GaCrO3 [R3c] by r2SCAN+U → volume 9.7 Å³ per atom
NaCu2SbS4 [I-42m] by DFT-HSE06 → volume 22.0 Å³ per atom
paraelectric h-LuFeO3 by r2SCAN+rVV10 → volume 12.0 Å³ per atom; vs expt.: LuFeO3 (Pnma): volume 10.94 Å³/atom (diffraction)
TaNb2ReOs2 [P-3m1] by DFT-r2SCAN → volume 16.0 Å³ per atom